| crystal | space group | case | functional | remark | result | observed |
|---|---|---|---|---|---|---|
| trigonal SnInAgCu | No. 156 | - | GGA-PBEsol | - | mean density of states in a window of roughly ±0.2 eV centred on EF 0.379 states/eV per atom; mean Fermi speed 9.693 10⁵ m/s | - |
| S-phase Al2CuMg | - | (001) surface plane, thickness t = 3.5 Å | LDA | - | electron work function 4.2 eV | - |
| GeCrTe3 | - | Al replacing Ge (Al(Ge)) in a sheet, 1 of 6 replaced | GGA-PBE | doubtful: it includes the strain energy of another functional's geometry | substitution energy E_sub -0.3 eV | - |
| rhombohedral ordered Mg0.4Zn0.6O | No. 166 | - | GGA-PBE | - | a-axis lattice constant 3.045 Å; c-axis length 37.12 Å | - |
| t-lanthanum niobate | - | (001) surface plane, thickness t = 11.5 Å | PBE0@PBE | - | computed bandgap energy 6.7 eV | LaNbO4 (C2/c): optical gap = 4.35 eV (from a fit that allows for excitons, at an unstated temperature, by diffuse reflectance, on a powder) |
| monoclinic GeSi6 | No. 8 | C replacing Ge (C(Ge)) (site 2 of 2), 1 of 6 replaced | r²SCAN | - | a-axis lattice constant 6.628 Å; lattice parameter b 3.826 Å; c-axis length 21.98 Å; mean dopant-site bond length (CN = 4) 2.002 Å; ΔV_atom/V_atom -3.124 % | - |
| SiC | P63/mmc | (10-10) surface, 7.4 Å film | GGA-PBEsol | - | electron work function 6.1 eV | SiC (phase not stated): work function = 3.5 eV (thermionic emission) |
| SrCaSn2O6 | I-42m | - | GGA-PBEsol | - | computed bandgap energy 2.0 eV | - |
| tetragonal V2BiLuO8 | No. 82 | - | GGA-PBE | doubtful: it includes the strain energy of another functional's geometry | energy relative to the composition-weighted average of BiVO4 and LuVO4 in their I41/a forms 6.635 meV per atom | - |
| monoclinic GeAs | C2/m | sheet, 2 layers | LDA | - | mh* (harmonic average over directions) 0.606 m_0 | - |
| WC-type NbN | P-6m2 | (11-20) surface, 5.9 Å film | GGA-PBEsol | - | electron work function 4.1 eV | NbN (phase not stated): work function = 3.92 eV |
| trigonal Ti3CN2 | No. 164 | (10-10) surface plane, thickness t = 10.5 Å | r²SCAN | - | E_surf 3.2 J/m² | - |